| Formula | Space group | experimental value | Method | Formation energy [eV per atom] |
|---|---|---|---|---|
| HgBi2P2 | C2/m | - | r²SCAN+rVV10 | 0.1 |
| Na2SrSnS4 | I-42m | - | r2SCAN meta-GGA | -1.3 |
| Os2HfAl | Fm-3m | - | r2SCAN meta-GGA | -0.6 |
| Cs2ZrI6 | P6_3mc | - | r²SCAN+rVV10 | -1.5 |
| ZrPd3 | Pm-3m | ZrPd3 (P63/mmc): formation enthalpy = -337.6 kJ/mol (powder, direct synthesis calorimetry) | r2SCAN meta-GGA | -0.8 |
| Ti2NiH2 | I4/mmm | - | r2SCAN meta-GGA | -0.4 |
| Na2Al2O(BO3)2 | P312 | - | r2SCAN meta-GGA | -2.8 |
| SrPd2H2 | I-4m2 | - | DFT (PBEsol) | -0.5 |
| Li4Zn5Si3 | Pmm2 | - | r²SCAN+rVV10 | -0.1 |
| ScNbTe4 | P-3m1 | - | r²SCAN+rVV10 | -0.8 |
| Lu2CI2 | R-3m | - | r²SCAN+D4 | -1.2 |
| MgCd3F6 | R32 | - | r²SCAN+rVV10 | -2.5 |
| CsPt3Pb4 | R-3m | - | r2SCAN meta-GGA | -0.3 |
| GaAl2AsS3 | Cm | - | r²SCAN+rVV10 | -0.9 |
| MgTl3 | Imm2 | - | r2SCAN meta-GGA | 0.0 |
| CuBr-IV | - | CuBr (F-43m): formation enthalpy = -104.6 kJ/mol (298 K) | r²SCAN+rVV10 | -0.3 |
| LiNi2FeO4 | Imma | - | r²SCAN+U | -1.6 |
| LiPdH3 | P6/mmm | - | r2SCAN meta-GGA | -0.2 |
| Hf2CoGa8 | P4/mmm | - | r2SCAN meta-GGA | -0.4 |
| SnAsI | R3m | - | HSE06+D3 | -0.2 |
| low-temperature LaIr2Si2 | - | - | r2SCAN meta-GGA | -1.1 |
| GaReNCl7 | Cm | - | rev-vdW-DF2 | -0.8 |
| CsTaO(OH)4 | Imm2 | - | r2SCAN meta-GGA | -1.9 |
| Ir3ZnGa2 | P4/mmm | - | r2SCAN meta-GGA | -0.4 |